## hexagonal ReBe2 (space group P6_3/mmc)
r2SCAN results
volume per atom: 10 Å^3/atom

## monoclinic Na3BiO4 (space group P2/c)
r2SCAN results
volume per atom: 13 Å^3/atom
measured: volume 13.08 Å³/atom (diffraction)

## beta1-NdMg3
r2SCAN+rVV10 results
volume per atom: 25 Å^3/atom
measured: volume 25.23 Å³/atom (diffraction)

## Nb6Mo5Pt (space group Immm)
PBEsol results
volume per atom: 16 Å^3/atom

## monoclinic ZnInAlTe4 (space group P2/m)
r2SCAN+rVV10 results
volume per atom: 31 Å^3/atom

## orthorhombic MnNi5 (space group Cmmm)
r2SCAN results
volume per atom: 11 Å^3/atom

## orthorhombic Y3GaO6 (space group Cmc2_1)
HSE06 results
volume per atom: 13 Å^3/atom

## Sc5HfN5 (space group C2/m)
r2SCAN results
volume per atom: 13 Å^3/atom

## monoclinic Cu2ZnSiSeS3 (space group Cm)
r2SCAN results
volume per atom: 19 Å^3/atom

## monoclinic FeOsSi2 (space group P2_1)
r2SCAN results
volume per atom: 12 Å^3/atom

## Li4Ca3Si2N6 (space group C2/m), no spin
r2SCAN results
volume per atom: 11 Å^3/atom

## orthorhombic CuCrHfSe4 (space group Imma)
r2SCAN results
volume per atom: 22 Å^3/atom

## monoclinic BaB2S4 (space group Cc)
r2SCANh results
volume per atom: 22 Å^3/atom
measured: volume 20.99 Å³/atom (diffraction)

## tetragonal Ag2SiP2 (space group I-42d)
r2SCAN results
volume per atom: 19 Å^3/atom

## trigonal ScHfN (space group P3m1)
PBEsol results
volume per atom: 15 Å^3/atom

## tetragonal Li2Ba3Pb5 (space group P4/mbm)
r2SCAN results
volume per atom: 32 Å^3/atom

## trigonal ordered AlSe0.5S0.5 (space group P3m1)
vdW-DF-cx results
volume per atom: 26 Å^3/atom

## orthorhombic Li2PdO2 (space group Immm)
HSE06 results
volume per atom: 10 Å^3/atom
measured: volume 10.41 Å³/atom (diffraction)

## cubic Zr3SiO8 (space group P-43m)
r2SCAN results
volume per atom: 11 Å^3/atom

## monoclinic YAl7N8 (space group Cm)
r2SCAN results
volume per atom: 11 Å^3/atom

## cubic Sr3CdO4 (space group Pm-3m)
r2SCANh results
volume per atom: 16 Å^3/atom

## rhombohedral CaHfBr6 (space group R-3)
PBE0 results
volume per atom: 33 Å^3/atom

## Sb4S3 (space group Pnma)
r2SCAN+D4 results
volume per atom: 31 Å^3/atom

## cubic LiSc4Al3 (space group Im-3m)
r2SCAN results
volume per atom: 20 Å^3/atom

## orthorhombic V2F7 (space group Imma)
r2SCAN results
volume per atom: 14 Å^3/atom

## tetragonal NaBiPd2F8 (space group I422)
optB86b-vdW results
volume per atom: 14 Å^3/atom

## rhombohedral PaSc3Ru3 (space group R-3)
r2SCAN results
volume per atom: 18 Å^3/atom

## tetragonal Hf2Zn (space group I4/mmm)
r2SCAN+rVV10 results
volume per atom: 19 Å^3/atom

## orthorhombic Y3GaSe2 (space group Immm)
r2SCAN results
volume per atom: 25 Å^3/atom

## tetragonal Tl3FeCl5 (space group I4/mcm)
r2SCAN results
volume per atom: 29 Å^3/atom
measured: volume 28.89 Å³/atom (diffraction)

## Ca3WO6 (space group R-3)
r2SCAN+rVV10 results
volume per atom: 14 Å^3/atom
measured: Ca3WO6 (P21/c): volume 12.91 Å³/atom (diffraction)

## YMoC2 (space group Pnma)
PBEsol results
volume per atom: 13 Å^3/atom